Calculated properties

Calculations on the AlIn₃N₃P (010) surface (Cm, No. 8) (10.7 Å thick film) with HSE06 yield a valence band maximum below the vacuum level of 4.80 eV.
Calculations on the (110) surface of Au4Ag5 (I4/mmm) (12.2 Å film) with MACE-MPA-0 (machine-learned potential) yield a surface energy per unit area of 0.76 J m⁻².
With r2SCAN, we obtain for Tl2PbHfS4 (C2/c) an a of 15.58 angstrom, a b-axis lattice constant of 8.280 angstrom and a unit-cell edge length c of 6.775 angstrom. In experiments on it, a = 15.47, b = 8.226, c = 6.71 Å (on the paper's own axes).
Calculations on TeSe (P2₁2₁2₁, No. 19) with HSE06 (remark: doubtful: it includes the strain energy of another functional's geometry) yield a heat of formation of 0.16 eV per atom.
Calculations on the ReB2-type ruthenium diboride (101̄0) surface (P6₃/mmc, No. 194) (10.0 Å thick film) with PBEsol (remark: doubtful) yield an average DOS within approximately ±0.2 eV of the Fermi level of 0.364 states/eV per atom.
Calculations on a Li(Cu) center (4-fold site) in GaCu₃Y₂Ge₄ (C222, No. 21) (1 out of 9) with PET-OMat-S (machine-learned potential) yield a substitutional energy of -0.59 eV.
With r²SCAN+D3(BJ)-ATM, we obtain for Bi₂Ga₂Pt₄Zr₃Hf (C2, No. 5) a conduction-band effective mass of 0.79 m_e.
With r2SCAN, we obtain for a V(N)⁰ center (site 3 of 3) in W₃Ti₂N₅ (P6̄m2, No. 187) (supercell of 40 atoms) an average DOS within approximately ±0.4 eV of the Fermi level of 0.329 states/eV per atom.
Calculations on the NiScSi₃ (100) surface (Cmmm, No. 65) (3.8 Å thick film) with r²SCAN+rVV10 yield an average DOS within approximately ±0.2 eV of the Fermi level of 0.565 states/eV per atom.
Calculations on Co substituting for Ni in RhNiSi2 (P4mm) (1 in 8) with HSE03 yield an average DOS within approximately ±0.4 eV of the Fermi level of 0.322 states/eV per atom.
Calculations on a V(Pt)⁰ center (site 1 of 3) in SnPt₅ (Cmmm, No. 65) (supercell of 36 atoms, under tin-rich conditions) with TM (remark: doubtful: it includes the strain energy of another functional's geometry) yield an E_f of 0.32 eV.
With mTASK, we obtain for a 2D form of MgB₂F₈ (C2/m, No. 12) (1-layer slab) (remark: doubtful: the result may have an error that comes from the set-up or the analysis) a theoretical band gap of 11.50 eV.
Calculations on K substituting for Th in Mg2Th (Fd-3m) (1 in 8) with MACE-MPA-0 (machine-learned potential) yield a substitutional energy of 0.98 eV.
With r2SCAN, we obtain for the Ga₃RhSc₃Si₂ (101̄0) surface (P6̄2m, No. 189) (22.6 Å thick film) a work function φ of 3.57 eV.
With HSE06, we obtain for a Sb(Nb) center (site 5 of 5) in CrNb₅CN₅ (Pm, No. 6) (1 out of 10) (remark: not the ground state) an average DOS within approximately ±0.4 eV of the Fermi level of 0.229 states/eV per atom, a DOS spin polarization near E_F of 2.89 %, a total magnetic moment per cell of 6.318 μB and a maximum site-projected spin moment of 3.038 μB.
Calculations on a P(N) center (5-fold site) in K₂BC₃N₃ (Fdd2, No. 43) (1 out of 12) with HSE06 yield an a of 10.53 angstrom, a b-axis lattice constant of 13.95 angstrom, a unit-cell edge length c of 9.358 angstrom, a ⟨d_NN⟩ at the dopant site of 1.586 angstrom and an atomic volume change ΔΩ/Ω_0 of 4.226 %.
Calculations on BiZrY (I4/mmm, No. 139) with HSE03+SOC yield a theoretical band gap of 0.00 eV.
With r²SCAN+rVV10, we obtain for a N(Cl)⁰ center in BaN₃Cl (P2₁/m, No. 11) (30-atom cell, chemical potentials of the pure elements) an E_f of 6.73 eV.
Calculations on the SbAlTe₃ (010) surface (P2₁/m, No. 11) (4.0 Å thick film) with LDA yield an electron affinity χ of 4.09 eV.
Calculations on Mg₃S₂Se (Cm, No. 8) with HSE06 yield a conduction-band effective mass of 0.24 m_e.
With MS1, we obtain for Sc2Te3 (C2/m) (remark: doubtful: it includes the strain energy of another functional's geometry) a heat of formation of -1.31 eV per atom.
Calculations on a F(O) center in NbHfBa₂O₆ (I4/mmm, No. 139) (1 out of 18) with r2SCAN yield a substitutional energy of 0.94 eV.
With r²SCAN+D3(BJ), we obtain for a 2D form of BiCu (Pmma, No. 51) (1-layer slab) a work function φ of 3.87 eV.
With PBEsol, we obtain for the PdYMg (001) surface (Pnma, No. 62) (4.3 Å thick film) a surface energy per unit area of 1.06 J m⁻².
Calculations on the Ni₃Sb₂As₂ (010) surface (P2₁/c, No. 14) (6.4 Å thick film) with HISS yield an average DOS within approximately ±0.2 eV of the Fermi level of 0.583 states/eV per atom.
With r2SCAN, we obtain for a Mn(Ag) center (site 1 of 2) in ordered AgTe₀.₅S₁.₅ (Cc, No. 9) (1 out of 12) an a of 6.851 angstrom, a b-axis lattice constant of 11.55 angstrom, a unit-cell edge length c of 7.942 angstrom, an average bond length at the dopant site (4 nearest neighbors) of 2.439 angstrom and an atomic volume change ΔΩ/Ω_0 of -1.236 %.
Calculations on a Ru(Se) center (site 1 of 2) in epsilon-indium monoselenide (P6̄m2, No. 187) (1 out of 16) with rVV10 (remark: doubtful: the run may have ended in a false, metastable or unconverged electronic or spin state) yield a substitutional energy of 3.89 eV.
With LDA, we obtain for the AlCuPt₂ (100) surface (I4/mmm, No. 139) (8.0 Å thick film) an average DOS within approximately ±0.2 eV of the Fermi level of 0.452 states/eV per atom.
Calculations on ordered Fe₅Sn₀.₅Si₀.₅ (C2/m, No. 12) with v2-sregTM yield an average DOS within approximately ±0.4 eV of the Fermi level of 0.833 states/eV per atom, a DOS spin polarization near E_F of -17.67 % and a maximum site-projected spin moment of 2.442 μB.
Calculations on the Zr₄N₅ (001) surface (C2/m, No. 12) (20.4 Å thick film) with HSE06 yield a theoretical band gap of 0.00 eV.
Calculations on a sheet of ZrSSe (P2/m) (3 layers) with HISS yield a conduction-band effective mass of 0.41 m_e.
Calculations on a Pd(Co) center (site 4 of 7) in Cu₄NiCo₇ (P3m1, No. 156) (14.3% Pd substitution) with r2SCAN (remark: doubtful) yield a DOS spin polarization near E_F of -49.60 %.